DFT results

soda niter (NaNO₃) (at 6 GPa) was studied in r2SCAN, where its theoretical band gap equals 3.65 eV.
Within PBEsol, hexagonal La₂O₂S (+2.4% isotropic strain within the (112̄0) plane) is found to have a theoretical band gap of 2.78 eV.
Within HSE06, In₂GaAlN₄ [No. 6] is found to have a theoretical band gap of 1.79 eV.
Pb₂Hg₂SeTe₃ [No. 8] (-1.2% strain applied along the [010] axis) was studied in PBE, where its theoretical band gap equals 0.58 eV.
Within PBE, Hf₅NbC₄ [No. 164] is found to have a theoretical band gap of 0.00 eV.
Within r2SCAN, Ga2Al2SbAs3 [Fmm2] (+1.8% shear strain between [001] and [010]) is found to have a theoretical band gap of 0.92 eV.
Within HSEsol, NaLaZr₂O₆ [No. 38] is found to have a theoretical band gap of 4.88 eV.
Within LAK, MoFeIn [No. 107] is found to have a theoretical band gap of 0.00 eV.
MgZnSn₂O₆ [No. 146] (+2.4% isotropic strain within the (0001) plane) was studied in HSE06@PBE, where its theoretical band gap equals 3.43 eV.
Within HSE06, a sheet of GdYBr6 (+1% biaxial strain in its plane) is found to have a theoretical band gap of 5.44 eV.
Within HSEsol, ScAl4BN6 [P3m1] is found to have a theoretical band gap of 3.54 eV.
Within WC, GaBNSb [No. 156] is found to have a theoretical band gap of 0.00 eV.
MgO [No. 216] was studied in PBEsol+D3, where its theoretical band gap equals 3.42 eV. In experiments on MgO (Fm-3m), the band gap is 7.8 eV.
Within HSE06, GeScSb₃S₇ [No. 156] is found to have a theoretical band gap of 1.03 eV.
Within GW (G0W0@PBEsol), YGaN2 [P3m1] (on the lattice of InGaN2) is found to have a theoretical band gap of 1.88 eV.
Within HSE06, TiGeSi₂O₈ [No. 71] (+1% isotropic strain within the (100) plane) is found to have a theoretical band gap of 3.45 eV.